ordered CoNiGe0.5Si1.5 in Pm (+2.4% biaxial strain in the (001) plane) was studied in PET-OMat-S (machine-learned potential), where its volume equals 13 Å³ per atom.
Within PET-OMat-S+D3(BJ) (machine-learned potential), the scandium gallium nitride Sc5GaN6 in P4/mmm is found to have a volume of 11 Å³ per atom.
the magnesium beryllium phosphide MgBe2P2 in P-3m1 (-0.8% uniaxial strain along [11-20]) was studied in LDA, where its volume equals 14 Å³ per atom.
NbTi3O8 in C2/m (-0.75% biaxial strain in the (001) plane) was studied in PET-OMat-S (machine-learned potential), where its volume equals 11 Å³ per atom.
ordered Zr0.125Ti0.875N in P2/m (+2.4% uniaxial strain along [001]) was studied in MACE-MPA-0 (machine-learned potential), where its volume equals 10 Å³ per atom.
Within PBEsol, the Au-Cu-Sn compound AuCu5Sn6 in P-3m1 is found to have a volume of 19 Å³ per atom.
the zinc selenide ZnSe (-1% biaxial strain in the (001) plane) was studied in RPBE+D3, where its volume equals 23 Å³ per atom. Measurements on unstrained ZnSe (F-43m) find a volume of 22.76 Å³/atom (diffraction).
Within PBE, ordered LiTa0.5Nb0.5O3 in P4/m (at 6 GPa) is found to have a volume of 11 Å³ per atom.
Within PET-OMat-S (machine-learned potential), the scandium titanium nitride ScTi3N4 in Pm-3m is found to have a volume of 10 Å³ per atom.
ordered Cd0.25Zn0.75S in P3m1 was studied in PET-MAD-S 1.6 (machine-learned potential), where its volume equals 21 Å³ per atom.
Sr3Hg in Fm-3m was studied in PET-OMAD-S (machine-learned potential), where its volume equals 37 Å³ per atom.
Within EAM (force field), the Mo-Pt-Al compound Mo6PtAl in P-4m2 (-1.5% uniaxial strain along [100]) is found to have a volume of 16 Å³ per atom.
the Cu-Zr compound CuZr in Cm was studied in MACE-MPA-0 (machine-learned potential), where its volume equals 18 Å³ per atom.
Within PBEsol, ordered Sc0.6Ga0.4N in C2/m (-2.25% biaxial strain in the (100) plane) is found to have a volume of 10 Å³ per atom.
Within LDA, ZrSi3C2Ge2 in P3m1 is found to have a volume of 17 Å³ per atom.
the Ru-Ag compound RuAg in R-3m was studied in PBEsol (remark: doubtful), where its volume equals 15 Å³ per atom.
the bismuth iron aluminum oxide Bi2FeAlO6 in C2/m (at 4 GPa) was studied in PET-OMat-S (machine-learned potential), where its volume equals 11 Å³ per atom.
Within PBEsol, trigonal Te is found to have a volume of 32 Å³ per atom. In the lab, it shows a volume of 33.99 Å³/atom (diffraction).
Within PBEsol, ordered In1.5Ga0.5SbBi in Cm is found to have a volume of 35 Å³ per atom.
MgGeNBi in P3m1 was studied in r2SCAN, where its volume equals 22 Å³ per atom.
BaCo2AsPO8 in R3 (-3% biaxial strain in the (0001) plane) was studied in PET-OMat-S (machine-learned potential), where its volume equals 13 Å³ per atom.
Within PBEsol, β-InGaO3 is found to have a volume of 12 Å³ per atom. Experiment gives InGaO3 (P63/mmc) a volume of 11.42 Å³/atom (diffraction).
Within MACE-MPA-0 (machine-learned potential), CdIn2GeO6 in P-6m2 is found to have a volume of 14 Å³ per atom.
Within PET-OMat-S (machine-learned potential), the tin zinc sulfide SnZn4S5 in R3m is found to have a volume of 21 Å³ per atom.
Within PBEsol, GeSi5 in Pm is found to have a volume of 20 Å³ per atom.
cubic SrVO3 (-0.5% biaxial strain in the (110) plane) was studied in PET-OMat-S (machine-learned potential), where its volume equals 12 Å³ per atom. As measured, unstrained SrVO3 (Pm-3m) has a volume of 11.35 Å³/atom (diffraction).
ordered Zr0.5Hf0.5Si0.5Ge0.5 in Pmmm was studied in PBE, where its volume equals 19 Å³ per atom.
Within LDA, the iron hafnium niobium oxide FeHf2NbO8 in Cmm2 is found to have a volume of 11 Å³ per atom.
Within PBEsol, the gallium scandium aluminum oxide Ga2ScAlO6 in R3 (R3 order with 12% unlike pairs) is found to have a volume of 10 Å³ per atom.
MgSiO3 in R3c was studied in rigid-ion Morse (force field), where its volume equals 9 Å³ per atom. When MgSiO3 (Pbca) is measured, the volume is 10.39 Å³/atom (diffraction).
Within revPBE+D3(BJ), α-PbO2-type ZnF2 is found to have a volume of 12 Å³ per atom. In experiments on ZnF2 (P42/mnm), the volume is 11.56 Å³/atom (293 K, diffraction).
Within SevenNet-0 (machine-learned potential), the thorium cobalt germanide ThCo2Ge2 in P4/nmm is found to have a volume of 17 Å³ per atom.